- hcp Zn (P63/mmc): PBEsol unit-cell edge length a 2.635 angstrom, unit cell dimension c 4.626 angstrom, mass density 7.805 g cm⁻³, ⟨d_NN⟩ 2.635 angstrom, mean interatomic distance between zinc and its 12 nearest neighbouring atoms 2.702 angstrom [experimental value: a = 2.65, c = 4.93 Å (hcp), density = 7.1 g/cm³ (hexagonal)]
- CaZn2Sb2 (P-3m1), at 1.5 GPa: r²SCAN unit-cell edge length a 4.404 angstrom, unit cell dimension c 7.375 angstrom, mass density 5.554 g cm⁻³, ⟨d_NN⟩ 2.772 angstrom, shortest Ca nearest-neighbour distance 3.172 angstrom, maximum distance from Ca to its first-shell neighbors 3.172 angstrom [experimental value: CaZn2Sb2 (P-3m1) at ambient pressure: a = 4.441, c = 7.464 Å (diffraction)]
- Zr2N2S (P-3m1, No. 164), ε_biax = +1.5% in the (0001) plane: PBEsol unit-cell edge length a 3.646 angstrom, unit cell dimension c 6.293 angstrom, mass density 5.560 g cm⁻³, ⟨d_NN⟩ 2.274 angstrom, shortest S nearest-neighbour distance 2.811 angstrom, maximum distance from S to its first-shell neighbors 3.111 angstrom [experimental value: unstrained Zr2N2S (P-3m1): a = 3.605, c = 6.412 Å (diffraction)]
- rock-salt NaCl (Fm-3m, No. 225): PBEsol unit-cell edge length a 5.589 angstrom, mass density 2.224 g cm⁻³, ⟨d_NN⟩ 2.794 angstrom, shortest Cl nearest-neighbour distance 2.794 angstrom, maximum distance from Cl to its first-shell neighbors 2.794 angstrom [experimental value: a = 5.639 Å (sodium chloride structure, 298 K), density = 2.16 g/cm³ (halite, 298 K)]
- ordered W0.6Mo0.4 (R-3m, No. 166): PBEsol unit-cell edge length a 4.448 angstrom, unit cell dimension c 13.62 angstrom, mass density 15.87 g cm⁻³, ⟨d_NN⟩ 2.721 angstrom
- CuAu-ordered Ga0.5Al0.5As, +0.8% strain applied along the [001] axis: PBEsol unit-cell edge length a 4.001 angstrom, unit cell dimension c 5.705 angstrom, mass density 4.483 g cm⁻³, ⟨d_NN⟩ 2.456 angstrom, shortest As nearest-neighbour distance 2.456 angstrom, maximum distance from As to its first-shell neighbors 2.458 angstrom
- cubic V3Si, at 6 GPa: r²SCAN unit-cell edge length a 4.634 angstrom, mass density 6.036 g cm⁻³, ⟨d_NN⟩ 2.386 angstrom, shortest V nearest-neighbour distance 2.317 angstrom, maximum distance from V to its first-shell neighbors 2.838 angstrom, volumetric strain -2.742 % [experimental value: V3Si (Pm-3n) at ambient pressure: a = 4.71 Å, density = 5.67 g/cm³ (X-ray)]
- zinc-blende BP (F-43m): PBEsol unit-cell edge length a 4.520 angstrom, mass density 3.005 g cm⁻³, ⟨d_NN⟩ 1.957 angstrom, shortest B nearest-neighbour distance 1.957 angstrom, maximum distance from B to its first-shell neighbors 1.957 angstrom [experimental value: a = 4.538 Å (zincblende, 298 K), density = 2.97 g/cm³ (cubic, theoretical density)]
- Ga3As2Sb (I-4m2, No. 119): PBEsol unit-cell edge length a 4.120 angstrom, unit cell dimension c 17.40 angstrom, mass density 5.406 g cm⁻³, ⟨d_NN⟩ 2.500 angstrom
- zinc-blende BeSe (F-43m, No. 216), +0.75% strain applied along the [111] axis: PBEsol unit-cell edge length a 5.143 angstrom, mass density 4.296 g cm⁻³, ⟨d_NN⟩ 2.225 angstrom, shortest Be nearest-neighbour distance 2.225 angstrom, maximum distance from Be to its first-shell neighbors 2.234 angstrom, mean transverse strain ε_trans -0.126 % [experimental value: unstrained BeSe (cF8, F-43m): a = 5.14 Å; unstrained BeSe (sphalerite, F-43m): density = 4.315 g/cm³]
- hcp Y, at 4 GPa: PBEsol unit-cell edge length a 3.482 angstrom, unit cell dimension c 5.461 angstrom, mass density 5.148 g cm⁻³, ⟨d_NN⟩ 3.391 angstrom, shortest Y nearest-neighbour distance 3.391 angstrom, maximum distance from Y to its first-shell neighbors 3.482 angstrom [experimental value: Y (P63/mmc) at ambient pressure: density = 4.47 g/cm³; Y (hcp, P63/mmc) at ambient pressure: a = 3.65, c = 5.741 Å (298 K)]
- GaAlN2 (P4/mmm): PBEsol unit-cell edge length a 2.927 angstrom, unit cell dimension c 4.143 angstrom, mass density 5.834 g cm⁻³, ⟨d_NN⟩ 2.070 angstrom, shortest Al nearest-neighbour distance 2.070 angstrom, maximum distance from Al to its first-shell neighbors 2.071 angstrom
- LiMgPtSn (F-43m, No. 216): PBEsol unit-cell edge length a 6.415 angstrom, mass density 8.683 g cm⁻³, ⟨d_NN⟩ 2.778 angstrom [experimental value: a = 6.368 Å (powder X-ray diffraction)]
- rhombohedral NaN3, at 9 GPa: PBEsol unit-cell edge length a 3.251 angstrom, unit cell dimension c 15.24 angstrom, mass density 2.321 g cm⁻³, ⟨d_NN⟩ 1.462 angstrom, shortest N nearest-neighbour distance 1.175 angstrom, maximum distance from N to its first-shell neighbors 1.175 angstrom [experimental value: NaN3 (F5_1, trigonal, R-3m) at ambient pressure: a = 3.646, c = 15.214 Å, density = 1.846 g/cm³]
- AlB2-type ZrB2, ε_biax = -0.8% in the (11-20) plane: PBEsol unit-cell edge length a 3.138 angstrom, unit cell dimension c 3.478 angstrom, mass density 6.283 g cm⁻³, ⟨d_NN⟩ 2.040 angstrom, shortest B nearest-neighbour distance 1.806 angstrom, maximum distance from B to its first-shell neighbors 1.822 angstrom [experimental value: unstrained ZrB2 (AlB2 type, P6/mmm): density = 6.119 g/cm³; unstrained ZrB2 (hexagonal, P6/mmm): a = 3.2, c = 3.5 Å]
- lithium niobite (LiNbO2), ε_biax = -1.5% in the (0001) plane: PBEsol unit-cell edge length a 2.848 angstrom, unit cell dimension c 10.45 angstrom, mass density 5.967 g cm⁻³, ⟨d_NN⟩ 2.093 angstrom, shortest Nb nearest-neighbour distance 2.114 angstrom, maximum distance from Nb to its first-shell neighbors 2.114 angstrom [experimental value: unstrained LiNbO2 (P63/mmc): a = 2.9, c = 10.46 Å (experimental value quoted from earlier work)]
- BeSO4 (I-4), +1.2% biaxial strain in the (001) plane: PBEsol unit-cell edge length a 4.582 angstrom, unit cell dimension c 6.885 angstrom, mass density 2.414 g cm⁻³, ⟨d_NN⟩ 1.505 angstrom, shortest O nearest-neighbour distance 1.481 angstrom, maximum distance from O to its first-shell neighbors 1.624 angstrom [experimental value: unstrained BeSO4 (I-4): a = 4.49, c = 6.9 Å (diffraction); unstrained BeSO4 (tetragonal, I-4): density = 2.443 g/cm³]
- Li2ZrN2 (P-3m1, No. 164), +2% strain applied along the [11-20] axis: PBEsol unit-cell edge length a 3.267 angstrom, unit cell dimension c 5.395 angstrom, mass density 4.383 g cm⁻³, ⟨d_NN⟩ 2.095 angstrom, shortest N nearest-neighbour distance 2.063 angstrom, maximum distance from N to its first-shell neighbors 2.252 angstrom [experimental value: unstrained Li2ZrN2 (P-3m1): a = 3.282, c = 5.46 Å]
- Li2CN2 (I4/mmm), -1.5% biaxial strain in the (001) plane: PBEsol unit-cell edge length a 3.603 angstrom, unit cell dimension c 8.775 angstrom, mass density 1.572 g cm⁻³, ⟨d_NN⟩ 1.557 angstrom, shortest N nearest-neighbour distance 1.234 angstrom, maximum distance from N to its first-shell neighbors 1.234 angstrom [experimental value: unstrained Li2CN2 (I4/mmm): a = 3.687, c = 8.668 Å (X-ray diffraction); unstrained Li2CN2 (tetragonal, I4/mmm): density = 1.51 g/cm³]
- Ca2PI (R-3m, No. 166): PBEsol unit-cell edge length a 4.248 angstrom, unit cell dimension c 21.99 angstrom, mass density 3.451 g cm⁻³, ⟨d_NN⟩ 2.953 angstrom, shortest Ca nearest-neighbour distance 2.825 angstrom, maximum distance from Ca to its first-shell neighbors 2.825 angstrom [experimental value: a = 4.31 Å]
- antifluorite Li2Te: PBEsol unit-cell edge length a 6.470 angstrom, mass density 3.469 g cm⁻³, ⟨d_NN⟩ 2.802 angstrom [experimental value: a = 6.5 Å (fluorite, X-ray diffraction), density = 3.39 g/cm³ (fluorite, X-ray)]
- rutile OsO2, ε_biax = -1.5% in the (110) plane: PBEsol unit-cell edge length a 4.439 angstrom, unit cell dimension c 3.133 angstrom, mass density 11.96 g cm⁻³, ⟨d_NN⟩ 1.932 angstrom, shortest Os nearest-neighbour distance 1.915 angstrom, maximum distance from Os to its first-shell neighbors 1.988 angstrom [experimental value: unstrained OsO2 (rutile, P42/mnm): density = 11.4 g/cm³; unstrained OsO2 (tetragonal, P42/mnm): a = 4.51, c = 3.19 Å]
- B2AsSb (R3m): PBEsol unit-cell edge length a 3.543 angstrom, unit cell dimension c 17.39 angstrom, mass density 5.753 g cm⁻³, ⟨d_NN⟩ 2.116 angstrom, shortest Sb nearest-neighbour distance 2.201 angstrom, maximum distance from Sb to its first-shell neighbors 2.270 angstrom
- TiCd (P4/nmm, No. 129): PBEsol unit-cell edge length a 2.857 angstrom, unit cell dimension c 8.913 angstrom, mass density 7.317 g cm⁻³, ⟨d_NN⟩ 2.832 angstrom [experimental value: a = 2.904 Å (TiCu type (B11))]
- NaHF2 (R-3m, No. 166): PBEsol (remark: doubtful) unit-cell edge length a 3.464 angstrom [experimental value: a = 3.468, c = 13.76 Å (298 K, X-ray powder diffraction with a tungsten internal standard)]
- GaAl2P2As (P3m1, No. 156): PBEsol unit-cell edge length a 3.911 angstrom, unit cell dimension c 9.577 angstrom, mass density 3.410 g cm⁻³, ⟨d_NN⟩ 2.380 angstrom, shortest Al nearest-neighbour distance 2.367 angstrom, maximum distance from Al to its first-shell neighbors 2.420 angstrom
- VZn3 (Pm-3m), at 4 GPa: PBEsol unit-cell edge length a 3.731 angstrom, mass density 7.901 g cm⁻³, ⟨d_NN⟩ 2.638 angstrom, shortest V nearest-neighbour distance 2.638 angstrom, maximum distance from V to its first-shell neighbors 2.638 angstrom, volumetric strain -2.734 % [experimental value: VZn3 (Pm-3m) at ambient pressure: a = 3.848 Å (diffraction)]
- hexagonal close-packed La, at 2 GPa: r²SCAN unit-cell edge length a 3.721 angstrom, unit cell dimension c 5.867 angstrom, mass density 6.556 g cm⁻³, ⟨d_NN⟩ 3.636 angstrom, shortest La nearest-neighbour distance 3.636 angstrom, maximum distance from La to its first-shell neighbors 3.721 angstrom [experimental value: La (hexagonal, P63/mmc) at ambient pressure: density = 6.15 g/cm³]
- TaVC (P3m1, No. 156): PBEsol unit-cell edge length a 2.995 angstrom, unit cell dimension c 4.699 angstrom, mass density 11.09 g cm⁻³, ⟨d_NN⟩ 2.077 angstrom
- wurtzite ZnO (P63mc), -0.5% biaxial strain in the (0001) plane: PBEsol unit-cell edge length a 3.215 angstrom, unit cell dimension c 5.242 angstrom, mass density 5.759 g cm⁻³, ⟨d_NN⟩ 1.966 angstrom, shortest O nearest-neighbour distance 1.966 angstrom, maximum distance from O to its first-shell neighbors 1.973 angstrom [experimental value: unstrained ZnO (P63mc): a = 3.25, c = 5.204 Å (bulk), density = 5.606 g/cm³ (bulk)]
- ordered AlP0.5Sb0.5 (P3m1, No. 156), ε_biax = -4.5% in the (0001) plane: PBEsol unit-cell edge length a 3.911 angstrom, unit cell dimension c 6.940 angstrom, mass density 3.734 g cm⁻³, ⟨d_NN⟩ 2.414 angstrom, shortest Al nearest-neighbour distance 2.365 angstrom, maximum distance from Al to its first-shell neighbors 2.646 angstrom
- rock-salt ScAs (Fm-3m, No. 225), at 15 GPa: PBEsol unit-cell edge length a 5.193 angstrom, mass density 5.684 g cm⁻³, ⟨d_NN⟩ 2.597 angstrom, shortest As nearest-neighbour distance 2.597 angstrom, maximum distance from As to its first-shell neighbors 2.597 angstrom, volumetric strain -11.87 % [experimental value: ScAs (NaCl type, Fm-3m) at ambient pressure: a = 5.48 Å]